Calculated properties

Formula, Symmetry, measured, Method, Energy of formation [eV/atom]
CaLaSi4, I-4m2, -, r2SCAN meta-GGA, -0.57
NaMgF3, No. 221, NaMgF3 (Pnma): formation enthalpy = -1716 kJ/mol (298 K), r2SCAN0, -3.54
LiPtAs, No. 198, -, r2SCAN meta-GGA, -0.53
LaCrN3, No. 221, -, DFT (PBE), -0.61
NpReB4, Pbam, -, DFT (PBEsol), -0.43
LuPaO4, No. 141, -, r2SCAN meta-GGA, -3.98
PtTeCl, No. 12, -, r2SCAN+D4, -0.46
BaCd2(AsO4)2, R-3, -, r2SCAN meta-GGA, -1.79
PaBO4, No. 141, -, r2SCAN meta-GGA, -3.29
MgHfCu, No. 129, -, DFT (PBE), -0.14
Cu3AsSe4, Pmn21, "Cu3AsSe4 (I-42m): formation enthalpy = -157.2 kJ/mol (298 K, EMF)", r2SCAN meta-GGA, -0.19
NiPO4, No. 63, -, r2SCAN+U, -1.80
CsPF6, No. 225, -, r2SCAN+rVV10, -3.02
Ca2TiO4, No. 139, -, r2SCAN+rVV10, -3.40
LiMn2Ge, No. 123, -, r2SCAN meta-GGA, -0.18
Rb5CuP2, No. 166, -, r2SCAN+rVV10, -0.36
Na3GaGeO5, No. 33, -, r2SCANh, -2.00
Hg2ReF6, No. 12, -, r2SCAN meta-GGA, -1.87
BaPtS3, No. 194, -, r2SCAN+rVV10, -1.19
ordered BaBeSb0.5As1.5, No. 44, -, DFT (PBE), -0.64
KVWBr6, No. 146, -, r2SCAN+rVV10, -1.00
MgB7, No. 65, -, DFT (PBE), 0.04
Fe6NiInH2, No. 225, -, r2SCAN meta-GGA, 0.10
FeCrO3, No. 161, -, PBE+U, -1.99